## BaAgAs (P63/mmc), +3% biaxial strain in the (10-10) plane
r2SCAN meta-GGA results
mean atomic volume: 29 A^3/atom
experiment: unstrained BaAgAs (P63/mmc): volume = 27.32 Å³/atom (diffraction)